Calculated properties

Compound	Symmetry	Case	Functional	Remark	Result	lab value
VMoNi8	P4/m	uniaxially strained by -1.6% along [100]	HSE06	-	average DOS within approximately ±0.2 eV of the Fermi level 0.596 states/eV per atom; strain energy per atom 1.509 meV atom⁻¹; σ (uniaxial, tension positive) -2.598 GPa	-
In2NiAu3Sn3	P3m1	-	PBEsol	-	average DOS within approximately ±0.2 eV of the Fermi level 0.451 states/eV per atom	-
NbRuIrCu	Pmmm	biaxially strained by +2.4% in the (001) plane	optB88-vdW	-	average DOS within approximately ±0.2 eV of the Fermi level 0.955 states/eV per atom; average Fermi velocity 2.903 10⁵ m/s; strain energy per atom 16.18 meV atom⁻¹; average in-plane stress (tensile positive) 7.319 GPa	-
V2Se3	R-3c	-	mTASK	not the ground state; doubtful	average DOS within approximately ±0.2 eV of the Fermi level 0.802 states/eV per atom	-
L12 FePt3	Pm-3m	(001)-plane biaxial strain: +1.6%, cell clamped out of plane	r2SCAN	not the ground state	average DOS within approximately ±0.2 eV of the Fermi level 0.570 states/eV per atom; average Fermi velocity 4.866 10⁵ m/s; degree of spin polarisation around EF -12.81 %; largest on-site spin moment 3.689 μB	unstrained FePt3 (Pm-3m): ordered moment 3.3 μB (for Fe, neutron diffraction)
ordered TaGa0.75Al0.25	Pmm2	-	PBEsol	-	average DOS within approximately ±0.2 eV of the Fermi level 0.237 states/eV per atom	-
Fe3Co2Sn3	R3m	P = 3 GPa	r2SCAN	-	average DOS within approximately ±0.2 eV of the Fermi level 0.750 states/eV per atom; degree of spin polarisation around EF -42.88 %; largest on-site spin moment 2.926 μB	-
FeCo2PdN	P4/mmm	-	PBEsol	-	average DOS within approximately ±0.2 eV of the Fermi level 0.929 states/eV per atom; degree of spin polarisation around EF -60.58 %; largest on-site spin moment 2.624 μB	-
Ti5ZnGa2	I4/mmm	-	MS2	-	average DOS within approximately ±0.2 eV of the Fermi level 0.915 states/eV per atom	-
MoMnSe4	C2/m	in the CrMnSe4 lattice	LDA	-	average DOS within approximately ±0.2 eV of the Fermi level 0.731 states/eV per atom; degree of spin polarisation around EF -15.47 %; largest on-site spin moment 2.764 μB	-
SrCo4P3	P4/mmm	-	HSE06	-	average DOS within approximately ±0.2 eV of the Fermi level 0.248 states/eV per atom	-
RuGe	P6/mmm	in the FeGe lattice	r2SCAN	-	average DOS within approximately ±0.2 eV of the Fermi level 0.608 states/eV per atom; degree of spin polarisation around EF -23.08 %; shear modulus (VRH average) 74.04 GPa; VRH Young's modulus 205.3 GPa; stiffness matrix element C11 481.4 GPa; stiffness matrix element C12 378.8 GPa	-